{"formula": "Ga6NSb2PAs2", "sg": "Pm", "xc": "r2SCAN", "remark": "doubtful: the cell and its end members may not have kept one structure", "ΔE_mix vs. Pm Ga6NP3As2 and Pm Ga6NSb3As2 [meV per atom]": 33.43}
{"formula": "HfZrPd12In2", "sg": "No. 139", "xc": "AM05", "DOS within ~0.4 eV of E_F [states/eV per atom]": 0.469}
{"formula": "AuAg6Zn2", "case": "(110)-oriented slab, thickness ≈ 11 Å, indices referred to the ordered cell, Cu substituted for the outermost Ag", "xc": "PBEsol", "computed energy band gap [eV]": 0.00}
{"formula": "Pd8SnSb2", "sg": "No. 12", "xc": "PET-MAD-S 1.6 (machine-learned potential)", "arithmetic mean of the Voigt and Reuss shear moduli [GPa]": 32.31, "modulus of elasticity (Hill average) [GPa]": 89.48, "VRH Poisson's ratio": 0.385, "longitudinal acoustic velocity (polycrystalline average) [km/s]": 3.975, "polycrystalline transverse sound velocity [km/s]": 1.720, "elastic-constant Debye temperature T_D [K]": 226.0}
{"formula": "wolframite-type magnesium tungstate", "xc": "HSE06", "unit cell dimension a [Å]": 4.689, "b [Å]": 5.684, "c-axis lattice parameter [Å]": 4.927, "mass per unit volume [g/cm^3]": 6.882, "average nearest-neighbor distance [Å]": 1.872, "average bond length from Mg to its 6 closest atoms [Å]": 2.099, "experiment": "a = 4.689, b = 5.675, c = 4.928 Å (wolframite, powder x-ray diffraction, on the paper's own axes), density 6841 kg/m³"}
{"formula": "YSc2InN4", "sg": "No. 12", "case": "neutral N-site vacancy (VN) (next to 1 In, 4 Sc and 1 Y), 32-atom supercell", "xc": "HSE06", "computed largest energy gap near the Fermi level [eV]": 1.440, "computed occupied-unoccupied gap [eV]": 0.000}
{"formula": "gamma-molybdenum monocarbide", "sg": "No. 187", "case": "Mo-site Al (AlMo), 1/18 substitution", "xc": "r2SCAN", "substitution energy E_sub [eV]": 2.84}
{"formula": "(010) RuPtO4 surface", "sg": "No. 14", "case": "6.7 Å thick", "xc": "HSE06", "work function φ [eV]": 6.48}
{"formula": "Sr2LaAg6", "case": "(10-10) film, about 14 Å thick ({11-20} on the underlying hexagonal axes), with Au for the outermost Ag", "xc": "HSE06", "computed energy band gap [eV]": 0.00}
{"formula": "(110) ordered RuGe0.2Si0.8 surface", "sg": "No. 123", "case": "6.2 Å thick", "xc": "N12", "remark": "doubtful: it includes the strain energy of another functional's geometry", "surface energy γ [J/m2]": 1.97}
{"formula": "(100) NbPt6Ni2 surface", "sg": "No. 12", "case": "11.0 Å thick", "xc": "WC", "DOS within ~0.2 eV of E_F [states/eV per atom]": 0.944}
{"formula": "(110) VIrCoAl surface", "sg": "No. 216", "case": "4.2 Å thick", "xc": "HSE06", "computed energy band gap [eV]": 0.00}
{"formula": "Cd3Hg2SeTe4", "sg": "Imm2", "case": "(100) surface, 6.8 Å film", "xc": "HSE06", "average nearest-neighbor distance [Å]": 2.744, "film thickness measured between the outermost atomic centers [Å]": 5.028, "shortest interatomic distance [Å]": 2.632}
{"formula": "Ru2Co2NiAl5", "case": "(11-20)-oriented slab, thickness ≈ 8 Å, indices referred to the ordered cell, Si substituted for the outermost Al", "xc": "HSE06", "remark": "doubtful", "largest atomic spin magnetic moment [μ_B]": 1.581}
{"formula": "Co2PdNi", "sg": "No. 119", "xc": "r2SCAN", "DOS within ~0.2 eV of E_F [states/eV per atom]": 0.785, "average Fermi velocity [10⁵ m/s]": 3.900, "electron spin polarization in an energy window around E_F [%]": -66.33, "largest atomic spin magnetic moment [μ_B]": 2.089}
{"formula": "Ni3Au3Te8", "sg": "R-3m", "case": "In substituting for Au (6-fold site), 1 in 6", "xc": "SOGGA", "DOS within ~0.4 eV of E_F [states/eV per atom]": 0.590}
{"formula": "(110) Cu2HfS3 surface", "sg": "No. 12", "case": "7.2 Å thick", "xc": "PET-MAD-S 1.6+D3(BJ) (machine-learned potential)", "surface energy γ [J/m2]": 0.81}
{"formula": "AlTaC2", "sg": "No. 156", "case": "Al-site Ga (GaAl), 1/9 substitution", "xc": "OFR2", "DOS within ~0.4 eV of E_F [states/eV per atom]": 0.128}
{"formula": "(11-20) BaGaGeH surface", "sg": "No. 156", "case": "8.6 Å thick", "xc": "HISS+SOC", "computed smallest direct gap [eV]": 1.207}
{"formula": "Ni2HfGe2", "sg": "I4/mmm", "case": "(100) surface, 5.7 Å film", "xc": "HSE06", "remark": "doubtful", "DOS within ~0.2 eV of E_F [states/eV per atom]": 0.454}
{"formula": "NbNiGe", "sg": "Pnma", "case": "(100) surface, 12.5 Å film", "xc": "LDA", "work function φ [eV]": 4.76}
{"formula": "K7TaAs4", "sg": "No. 31", "case": "neutral K-site vacancy (VK) (16-fold site), 24-atom supercell", "xc": "BEEF-vdW", "total magnetization of the cell [μ_B]": 0.998, "largest atomic spin magnetic moment [μ_B]": 0.136}
{"formula": "YRhTe", "sg": "No. 216", "xc": "HSE06", "computed energy band gap [eV]": 0.95}
{"formula": "eulytine (bismuth orthosilicate)", "case": "Si-site B (BSi), 1/6 substitution", "xc": "HSE06", "computed largest energy gap near the Fermi level [eV]": 4.860, "computed occupied-unoccupied gap [eV]": 0.000, "total magnetization of the cell [μ_B]": 1, "largest atomic spin magnetic moment [μ_B]": 0.096, "experiment": "undoped Bi4Si3O12 (I-43d): optical gap 4.35 eV (single crystal, transmission cut-off wavelength)"}
{"formula": "(100) Hf5CN4 surface", "sg": "No. 12", "case": "13.9 Å thick", "xc": "r2SCAN", "DOS within ~0.2 eV of E_F [states/eV per atom]": 0.265}
{"formula": "Ag2CdSnSe4", "sg": "No. 6", "case": "neutral antisite Cd on the Sn sublattice (CdSn), supercell size: 32 atoms, reference: pure elements", "xc": "SevenNet-l3i5+D3(BJ) (machine-learned potential)", "defect formation enthalpy ΔH_f [eV]": 0.30}
{"formula": "Ti4C3S", "sg": "P63/mmc", "xc": "SevenNet-l3i5 (machine-learned potential)", "elastic stiffness constant C44 [GPa]": 137.8, "VRH Poisson's ratio": 0.245}
{"formula": "LaPtAl", "sg": "Pnma", "case": "(001) surface, 7.8 Å film", "xc": "HSE06", "DOS within ~0.2 eV of E_F [states/eV per atom]": 0.656}
{"formula": "MgCd2Se3", "sg": "No. 12", "case": "Se-site As (AsSe) (next to 5 Cd and 1 Mg), 1/18 substitution", "xc": "HSE06", "computed largest energy gap near the Fermi level [eV]": 0.504, "computed occupied-unoccupied gap [eV]": 0.000}
{"formula": "FrTlCl3", "sg": "No. 225", "xc": "PBEsol", "elastic stiffness constant C44 [GPa]": 3.90, "VRH Poisson's ratio": 0.343, "longitudinal acoustic velocity (polycrystalline average) [km/s]": 2.396, "polycrystalline transverse sound velocity [km/s]": 1.173, "elastic-constant Debye temperature T_D [K]": 121.2}
{"formula": "Ti2AgAl3", "sg": "No. 38", "case": "neutral Ag-site vacancy (VAg), supercell size: 36 atoms, reference: pure elements", "xc": "PET-OMat-S (machine-learned potential)", "defect formation enthalpy ΔH_f [eV]": 1.63}
{"formula": "powellite (calcium molybdate)", "case": "Mo-site Ga (GaMo), 1/4 substitution", "xc": "optB88-vdW", "total magnetization of the cell [μ_B]": 3, "largest atomic spin magnetic moment [μ_B]": 0.641}